Simulation summary

When ordered Sn0.5Si0.5C in P63mc, No. 186 is calculated with DFT (PBE), the length of lattice vector a is 3.342 Å, the lattice parameter c is 11.04 Å, the ρ is 5.311 g/cm3, the mean distance to the closest neighbouring atom is 1.966 Å, the d_min(Si–first shell) is 1.868 Å and the maximum distance from Si to its first-shell neighbors is 2.014 Å.
We ran DFT (LDA) on Hf5CN4 in R-3m (-1.5% biaxial strain in the (0001) plane) and found that its length of lattice vector a is 3.131 Å, its lattice parameter c is 39.28 Å, its ρ is 14.35 g/cm3, its mean distance to the closest neighbouring atom is 2.224 Å, its d_min(C–first shell) is 2.229 Å and its maximum distance from C to its first-shell neighbors is 2.229 Å.
We ran DFT (PBEsol) on ordered InSb0.25As0.75 in P-43m, No. 215 and found that its length of lattice vector a is 6.202 Å, its ρ is 5.609 g/cm3, its mean distance to the closest neighbouring atom is 2.672 Å, its d_min(In–first shell) is 2.658 Å and its maximum distance from In to its first-shell neighbors is 2.773 Å.
We ran DFT (PBEsol) on a sheet of VSnSe4 and found that its length of lattice vector a is 3.476 Å, its unit cell dimension b is 6.578 Å, its mean distance to the closest neighbouring atom is 2.522 Å and its vertical distance between the top and bottom atoms is 3.120 Å.
We ran DFT (PBEsol) on GeSi2 in P-3m1, No. 164 (+2.4% [1-100] uniaxial strain) and found that its length of lattice vector a is 3.960 Å, its lattice parameter c is 9.487 Å, its ρ is 3.371 g/cm3, its mean distance to the closest neighbouring atom is 2.366 Å, its d_min(Ge–first shell) is 2.397 Å and its maximum distance from Ge to its first-shell neighbors is 2.456 Å.
We ran DFT (PBE) on Ni3Au2Cd3 in Pmmm, No. 47 ((001) in-plane biaxial strain of +1.6%) and found that its length of lattice vector a is 3.964 Å, its unit cell dimension b is 4.108 Å, its lattice parameter c is 7.968 Å, its ρ is 11.61 g/cm3, its mean distance to the closest neighbouring atom is 2.757 Å and its d_min(Ni–first shell) is 2.717 Å.
When rock-salt TiC in Fm-3m is calculated with DFT (PBE), the length of lattice vector a is 4.333 Å, the ρ is 4.890 g/cm3 and the mean distance to the closest neighbouring atom is 2.166 Å. Experimentally, it has a = 4.327 Å (NaCl type, bulk) and a density of 4.91 g/cm³ (cubic fcc).
We ran DFT (PBEsol) on Ce3In in Pm-3m, No. 221 and found that its length of lattice vector a is 4.695 Å, its ρ is 8.586 g/cm3, its mean distance to the closest neighbouring atom is 3.320 Å, its d_min(In–first shell) is 3.320 Å and its maximum distance from In to its first-shell neighbors is 3.320 Å.
When ordered Rb0.5Li0.5TaO3 in Fm-3m, No. 225 (under an applied pressure of 2.5 GPa) is calculated with DFT (PBEsol), the length of lattice vector a is 7.933 Å, the ρ is 7.322 g/cm3 and the mean distance to the closest neighbouring atom is 2.148 Å.
When ReMoO6 in P4/mmm, No. 123 ((001) in-plane biaxial strain of +0.8%) is calculated with DFT (PBEsol), the length of lattice vector a is 3.806 Å, the lattice parameter c is 7.552 Å, the ρ is 5.740 g/cm3, the mean distance to the closest neighbouring atom is 1.888 Å, the d_min(Mo–first shell) is 1.903 Å and the maximum distance from Mo to its first-shell neighbors is 1.914 Å.
We ran DFT (PBE) on ordered Mg0.25Hg0.375Zn0.375S in P3m1, No. 156 ((0001) in-plane biaxial strain of -2%) and found that its length of lattice vector a is 3.952 Å, its lattice parameter c is 26.95 Å, its ρ is 5.024 g/cm3, its mean distance to the closest neighbouring atom is 2.424 Å, its d_min(Zn–first shell) is 2.344 Å and its maximum distance from Zn to its first-shell neighbors is 2.408 Å.
We ran PBE+D3(BJ) on ordered W0.75Mo0.25SeTe in Cm, No. 8 ((100) in-plane biaxial strain of -0.8%) and found that its length of lattice vector a is 27.32 Å, its unit cell dimension b is 3.354 Å, its lattice parameter c is 5.805 Å, its ρ is 9.410 g/cm3, its mean distance to the closest neighbouring atom is 2.591 Å and its d_min(Mo–first shell) is 2.536 Å.
When Hf5NbC6 in C2/m, No. 12 is calculated with DFT (r2SCAN), the length of lattice vector a is 16.92 Å, the unit cell dimension b is 3.256 Å, the lattice parameter c is 5.639 Å, the ρ is 11.99 g/cm3, the mean distance to the closest neighbouring atom is 2.289 Å and the conventional unit cell angle β is 109.4 °.
When HfSiO4 in Cmmm (at 1.5 GPa) is calculated with DFT (PBEsol), the length of lattice vector a is 6.318 Å, the unit cell dimension b is 6.487 Å, the lattice parameter c is 2.940 Å, the ρ is 7.457 g/cm3, the mean distance to the closest neighbouring atom is 1.844 Å and the d_min(Si–first shell) is 1.764 Å. Experiment gives HfSiO4 (hafnon (zircon type), I41/amd) at ambient pressure a density of 6.97 g/cm³.
We ran DFT (PBE) on Ga2NP in P3m1, No. 156 ((0001) in-plane biaxial strain of -1.5%) and found that its length of lattice vector a is 3.501 Å, its lattice parameter c is 5.940 Å, its ρ is 4.856 g/cm3, its mean distance to the closest neighbouring atom is 2.079 Å, its d_min(N–first shell) is 1.976 Å and its maximum distance from N to its first-shell neighbors is 2.099 Å.
We ran PBE+D3(BJ) on Ti2VS4Se2 in P3m1 (-2% biaxial strain in the (0001) plane) and found that its length of lattice vector a is 3.280 Å, its lattice parameter c is 17.23 Å, its ρ is 4.476 g/cm3, its mean distance to the closest neighbouring atom is 2.404 Å, its d_min(V–first shell) is 2.362 Å and its maximum distance from V to its first-shell neighbors is 2.365 Å.
When ordered Cd0.5Zn0.5Se0.5Te0.5 in Pm, No. 6 is calculated with DFT (PBE), the length of lattice vector a is 7.131 Å, the unit cell dimension b is 4.359 Å, the lattice parameter c is 7.607 Å, the ρ is 5.399 g/cm3, the mean distance to the closest neighbouring atom is 2.597 Å and the conventional unit cell angle β is 90.49 °.
When Ag9InSnSb in P4mm is calculated with DFT (PBE), the length of lattice vector a is 4.237 Å, the lattice parameter c is 12.97 Å, the ρ is 9.453 g/cm3 and the mean distance to the closest neighbouring atom is 2.995 Å.
We ran DFT (PBEsol) on LuYO3 in P3m1, No. 156 and found that its length of lattice vector a is 3.583 Å, its lattice parameter c is 5.716 Å, its ρ is 8.148 g/cm3, its mean distance to the closest neighbouring atom is 2.223 Å and its d_min(Lu–first shell) is 2.133 Å.
We ran PBE+D3(BJ) on PbGeCO in P3m1, No. 156 and found that its length of lattice vector a is 3.319 Å, its lattice parameter c is 6.736 Å, its ρ is 7.954 g/cm3 and its mean distance to the closest neighbouring atom is 2.060 Å.
We ran PBE+D3(BJ) on VSe2 in P-3m1 and found that its length of lattice vector a is 3.295 Å, its lattice parameter c is 5.986 Å, its ρ is 6.164 g/cm3 and its mean distance to the closest neighbouring atom is 2.469 Å. In the lab, it shows a = 3.356, c = 6.104 Å (1T trigonal, powder X-ray diffraction).
We ran DFT (r2SCAN) on ordered PdSi0.25Ge0.75 in P21/m, No. 11 (under an applied pressure of 12 GPa) and found that its length of lattice vector a is 5.630 Å, its unit cell dimension b is 3.406 Å, its lattice parameter c is 12.28 Å, its ρ is 9.472 g/cm3, its mean distance to the closest neighbouring atom is 2.445 Å and its d_min(Si–first shell) is 2.400 Å.
When Mn2AlSb in P21, No. 4 ((100) in-plane biaxial strain of -0.8%) is calculated with DFT (PBE), the length of lattice vector a is 4.970 Å, the unit cell dimension b is 4.952 Å, the lattice parameter c is 4.904 Å, the ρ is 7.116 g/cm3, the mean distance to the closest neighbouring atom is 2.529 Å and the d_min(Mn–first shell) is 2.510 Å.
We ran DFT (PBE) on TiCuAl2 in R3m and found that its length of lattice vector a is 2.815 Å, its lattice parameter c is 26.85 Å, its ρ is 4.470 g/cm3 and its mean distance to the closest neighbouring atom is 2.698 Å.